Compound	Symmetry	System	Functional	Remark	Result	observed
Cd$_{3}$Zn$_{2}$S$_{4}$Te	Imm2, orthorhombic	-	r²SCAN+SOC	doubtful: it includes the strain energy of another functional's geometry	E$_{form}$ -0.78 eV per atom	-
RbKBaSrBr$_{6}$	R3, rhombohedral	-	DFT-PBEsol	without LO-TO splitting	highest Γ-point phonon frequency 142 cm-1	-
ordered Hg$_{0.5}$Zn$_{0.5}$Se	Cm, monoclinic	at 1 GPa	MS-B86bl	-	computed band-gap energy 0.19 eV	-
pyrophanite (manganese(II) titanate)	-	-	DFT-PBEsol	without LO-TO splitting	highest Γ-point phonon frequency 630 cm-1	highest zone-centre phonon 684 cm⁻¹ (ilmenite, ceramic, 300 K, Raman spectroscopy)
Cd2Hg2S3Te	Pc	-	PET-OMat-S (machine-learned potential)	-	modulus of rigidity (Hill average) 14.72 GPa; isotropic Young's modulus in the Voigt–Reuss–Hill (VRH) scheme 39.85 GPa; ω$_{max}$(Γ) of the simulation cell 261.3 cm-1; mixing energy relative to Hg$_{4}$S$_{3}$Te and Cd$_{4}$S$_{3}$Te in the Pmn21 structure 3.044 meV/atom; Voigt-Reuss-Hill Poisson ratio ν$_{VRH}$ 0.353; aggregate compressional wave velocity V$_{P}$ 3.259 km/s	-
Sc$_{3}$GaO$_{6}$	R$\bar{3}$, rhombohedral	-	r²SCAN+D3(BJ)	-	computed band-gap energy 4.99 eV	-
HfNiCuIn	F$\bar{4}$3m, cubic	-	DFT-r2SCAN	-	ρ(300 K) 22.8 μΩ·cm	-
TaGaAl$_{2}$	I4/mmm, tetragonal	-	DFT-HSE06	-	C$_{33}$ 310.1 GPa; C$_{44}$ 105.6 GPa; Voigt-Reuss-Hill Poisson ratio ν$_{VRH}$ 0.189; aggregate compressional wave velocity V$_{P}$ 6.051 km/s; polycrystalline shear wave velocity 3.749 km/s; Debye temperature from elastic wave velocities 491.5 K	-
KTl$_{2}$Br$_{3}$	Immm, orthorhombic	-	DFT-r2SCAN	-	computed band-gap energy 3.25 eV	-
Ta$_{2}$W$_{2}$Cu	C2/m, monoclinic	-	DFT-PBEsol	without LO-TO splitting	highest Γ-point phonon frequency 185 cm-1	-
MgZnO2	R-3m	-	DFT-r2SCAN	-	ε(0) 15.7	-
AgIn$_{2}$PSe$_{2}$	I$\bar{4}$m2, tetragonal	-	PET-MAD-S 1.6 (machine-learned potential)	-	frequency of the lowest Γ-point optical mode (negative values denote imaginary frequencies) 31.41 cm-1	-